Computed values

Pb<sub>3</sub>Ge<sub>5</sub> (space group Amm2) | PBEsol+SOC | D(E) averaged from about 0.2 eV below to about 0.2 eV above E<sub>F</sub> 0.155 states/eV per atom
PtPdIn (space group C2/m), +3.6% shear strain between [010] and [001] | HSE06 | D(E) averaged from about 0.2 eV below to about 0.2 eV above E<sub>F</sub> 0.242 states/eV per atom | energy relative to the unstrained structure 4.380 meV/atom | σ<sub>shear</sub> 2.387 GPa
NbN (space group Cm), in the WN lattice | r2SCAN | D(E) averaged from about 0.2 eV below to about 0.2 eV above E<sub>F</sub> 0.265 states/eV per atom | avg. Fermi velocity v<sub>F</sub> 3.447 10⁵ m/s | Drude ħω_p (rms average over x, y and z) 2.890 eV | orientation-averaged ρλ product 23.84 10⁻¹⁶ Ω m² [experiment: NbN (Fm-3m): plasma energy 9.15 eV (film, Drude-Lorentz fit to a published dielectric function)]
WAlO<sub>4</sub> (space group Cmmm), -1.5% uniaxial deformation along [001] | r2SCAN | D(E) averaged from about 0.2 eV below to about 0.2 eV above E<sub>F</sub> 0.158 states/eV per atom | energy relative to the unstrained structure 2.861 meV/atom | uniaxial stress (+ tensile, − compressive) -6.134 GPa
CaPt<sub>2</sub>BP (space group I4mm), in the CaCo<sub>2</sub>BP lattice | HSE06 | D(E) averaged from about 0.2 eV below to about 0.2 eV above E<sub>F</sub> 0.237 states/eV per atom
Hf<sub>3</sub>PtAl<sub>3</sub>Si<sub>2</sub> (space group P-62m) | r2SCAN | D(E) averaged from about 0.2 eV below to about 0.2 eV above E<sub>F</sub> 0.691 states/eV per atom
WPt<sub>2</sub>Ni (space group I4/mmm) | LDA | D(E) averaged from about 0.2 eV below to about 0.2 eV above E<sub>F</sub> 0.705 states/eV per atom | avg. Fermi velocity v<sub>F</sub> 3.414 10⁵ m/s
TiNbAlC (space group P-3m1) | r2SCAN | D(E) averaged from about 0.2 eV below to about 0.2 eV above E<sub>F</sub> 0.285 states/eV per atom